DFT results

| Crystal | Space group | System | Method | Computed E_gap [eV] | expt. |
|---|---|---|---|---|---|
| YLuCl6 | No. 5 | -1% uniaxial strain along [100] | SCAN | 5.18 | - |
| InAlBN3 | No. 156 | - | r²SCAN | 0.42 | - |
| W3MoO12 | No. 123 | +2% biaxial strain in the (110) plane | HSE06@PBE | 1.77 | - |
| Al4P2AsSb | No. 8 | +3% uniaxial strain along [010] | PBE0@PBE | 2.07 | - |
| Sn2BiTaO6 | No. 148 | - | r2SCAN+rVV10 | 2.16 | - |
| α-silicon nitride | No. 159 | at 3 GPa | GFN1-xTB (tight binding) | 4.84 | Si3N4 (P31c) at ambient pressure: optical gap = 5.6 eV (powder, diffuse reflectance edge) |
| cesium fluoride (CsF) | No. 194 | - | GW (G₀W₀@LDA) | 7.69 | CsF (Fm-3m): band gap = 10.0 eV |
| Li3BaGaTe4 | No. 215 | on the lattice of Li3SrGaTe4 | PBEsol | 1.47 | - |
| CuO | P42/mmc | at 2 GPa | vdW-DF-cx | 0.00 | - |
| TiSiC2 | No. 8 | - | HSE06+D3(BJ) | 1.70 | - |
| PbRu2SnO6 | No. 123 | at 8 GPa | LDA | 0.00 | - |
| Sn2Pb2P2IBr | - | sheet | HSE06+D3(BJ) | 1.24 | - |